| Formula | Space group | Theory | Result | experimental value |
|---|---|---|---|---|
| LiCaPb | P-6m2 | DFT (r2SCAN) | interband ε_2 at 0.5 eV 20; interband ε_2 at 0.75 eV 8.2; interband ε_2 at 1 eV 6.6; interband ε_2 at 1.25 eV 12; interband ε_2 at 1.5 eV 25; interband ε_2 at 2 eV 13 | - |
| Ta3Fe | P4/mmm | DFT (r2SCAN) | electronic density of states at the Fermi level N(E_F) 0.58 per eV per atom | - |
| BaGd2Cl8 | C2/m | hybrid DFT (HSE06) | calculated bandgap energy 5.13 eV | - |
| Pt3Al2 | I4/mmm | DFT (r2SCAN) | Pt 5d PDOS at E_F (states/eV/Pt atom) 0.28; Al 3p PDOS at E_F (states/eV/Al atom) 0.21 | - |
| Cs2PaI5Cl | I4mm | r2SCAN+rVV10 | Pa–Cl nearest-neighbor distance 2.60 angstrom; Pa–I nearest-neighbor distance 3.01 angstrom; Cs–I nearest-neighbor distance 4.10 angstrom | - |
| Th2AuSi3 | P-6m2 | DFT (r2SCAN) | spectral position of the reflectivity minimum 460 nm; R_min at the reflectivity dip 50 % | - |
| MnN | Pmmn | DFT (r2SCAN) | Drude plasma frequency 2.44 eV; r.m.s. Fermi speed 2.78 ×10⁵ m/s; ρ_0 × λ 24.3 ×10⁻¹⁶ Ω m²; lowest Drude plasma frequency 1.38 eV; largest principal plasma frequency 3.34 eV; resistivity × MFP along the best axis 13.6 ×10⁻¹⁶ Ω m² | - |
| CaFe4Sn6 | Fmm2 | DFT (r2SCAN) | Ca 3d PDOS at E_F (states/eV/Ca atom) 0.26; Fe 3d PDOS at E_F (states/eV/Fe atom) 0.74; Sn 5s PDOS at E_F (states/eV/Sn atom) 0.051; Sn 5p PDOS at E_F (states/eV/Sn atom) 0.30 | - |
| SrAu2S4 | I41/a | DFT (r2SCAN) | shear modulus 20.7 GPa; Young's modulus E 55.6 GPa; Poisson's ratio ν 0.34; ρ_calc 6.37 g/cm³; bulk modulus −V(∂P/∂V) 53.9 GPa; A_U 2.7 | - |
| Cr2FeAl | F-43m | DFT (r2SCAN) | distance to the convex hull 177 meV atom⁻¹; cohesive energy per atom 3.79 eV/atom; ρ_calc 6.16 g/cm³ | - |
| CsCrP2Se5S2 | C2 | r2SCAN+rVV10 | P–S nearest-neighbor distance 2.02 angstrom; P–Se nearest-neighbor distance 2.19 angstrom; Cr–S nearest-neighbor distance 2.44 angstrom; Cs–Se nearest-neighbor distance 3.59 angstrom | - |
| Y2Te2Se | Ibam | r2SCAN+rVV10 | calculated minimum direct energy gap 0.39 eV; calculated electronic band gap E_g with SOC included 0.00 eV | - |
| Li3TiF8 | Cmcm | hybrid DFT (HSE06) | largest unsigned sphere-projected magnetic moment among fluorine sites 0.48 μB | - |
| BaCu2Sn | P63/mmc | DFT (r2SCAN) | spectral position of the reflectivity minimum 390 nm; R_min at the reflectivity dip 36 % | - |
| Sc4PtAgAu2 | R-3m | DFT (r2SCAN) | Sc–Pt nearest-neighbor distance 2.80 angstrom; Sc–Au nearest-neighbor distance 2.83 angstrom; Sc–Ag nearest-neighbor distance 2.96 angstrom | - |
| TaMnP | P-62m | DFT (r2SCAN) | calculated electronic band gap E_g with SOC included 0.00 eV | - |
| MgZr3Zn2 | P4/mmm | DFT (r2SCAN) | V_zz(Mg) 0.64 ×10²¹ V/m²; asymmetry parameter of the electric field gradient at Mg 0.00; size of the Mg NMR quadrupolar coupling C_Q 3.10 MHz; highest-frequency Mg NQR line 0.929 MHz; V_zz(Zn) -0.98 ×10²¹ V/m²; asymmetry parameter of the electric field gradient at Zn 0.00 | - |
| Rh(SH)S | R3m | r2SCAN+rVV10 | DOS effective mass m_d* of the conduction band 1.7 m₀; N_c at 300 K 5.5e+19 cm⁻³; energy distance from the lowest conduction band to the next 1.32 eV; m_h 1.4 m₀; m*_DOS,h 5.7 m₀; 300 K effective density of valence-band states N_V 3.4e+20 cm⁻³ | - |
| (H3O)Br·2H2O | P1 | r2SCAN+rVV10 | distance to the convex hull 21 meV atom⁻¹; cohesive energy per atom 3.36 eV/atom; ρ_calc 1.99 g/cm³ | HBr(H2O)3 (Aea2): density = 2.06 g/cm³ (single crystal, 211 K, X-ray density, X-ray diffraction) |
| Ba3Al2Sn3 | Cmcm | DFT (r2SCAN) | single-crystal elastic constant C44 20.9 GPa; single-crystal elastic constant C55 30.1 GPa; single-crystal elastic constant C66 16.5 GPa | - |
| Mn10CuGe5 | I422 | DFT (r2SCAN) | V/N 14.4 Å^3/atom | - |
| CeCuSbH | P3m1 | DFT (r2SCAN) | electron band mass 3.60 m₀ | - |
| barite-type calcium sulfate | Pnma | DFT (r2SCAN) | V/N 11.8 Å^3/atom | CaSO4 (Cmcm): volume = 12.73 Å³/atom (diffraction) |
| UTaO5 | P2221 | r2SCAN+U | separation of the two highest valence bands in the VBM spin channel 0.00 eV | - |
| NdPdTl | P-62m | DFT (r2SCAN) | shear modulus 27.4 GPa; Young's modulus E 74.3 GPa; Poisson's ratio ν 0.36; ρ_calc 10.7 g/cm³; bulk modulus −V(∂P/∂V) 85.3 GPa; A_U 0.44 | - |
| TlTaTeO6 | P312 | r2SCAN + SOC | valence-band spin splitting 0.00 meV; spin-orbit-induced spin splitting in the conduction band 0.00 meV; spin-splitting coefficient α_CB 0.08 eV Å | - |
| LiPb2IrO6 | R3 | DFT (r2SCAN) | E_form -1.19 eV/atom | - |
| scandium(III) telluride (Sc2Te3) | C2/m | r2SCAN+rVV10 shifted to the HSE06 gap | refractive index extrapolated to infinite wavelength 3.27; high-frequency dielectric constant ε_∞ 10.7; index of refraction at 589 nm 4.41; birefringence in the long-wavelength limit 0.075; birefringence (λ = 589 nm) 0.397; photon energy at which the direct absorption coefficient reaches 1 μm⁻¹ 1.59 eV | - |
| Ba2InSn | P21/m | DFT (r2SCAN) | V/N 40.9 Å^3/atom | - |
| Pt12In3Sb | P4/mmm | DFT (r2SCAN) | unscreened free-carrier plasma energy ħω_p 2.68 eV; lowest bare plasma energy over all polarisations 2.04 eV; lowest plasmon energy ħω_pl 22.49 eV; localised surface plasmon Q factor (−ε_1/ε_2) for 633 nm light 0.05; total solar absorptance of an opaque surface 39 %; luminous transmittance of a 10 nm thick film 13 % | - |
| La2MgRh4As3 | P-4m2 | DFT (r2SCAN) | average La Bader charge 1.56 e; average Mg Bader charge 1.55 e; average Rh Bader charge -0.78 e; average As Bader charge -0.52 e | - |
| Hf3ZrAs4 | P3m1 | DFT (r2SCAN) | V/N 19.9 Å^3/atom | - |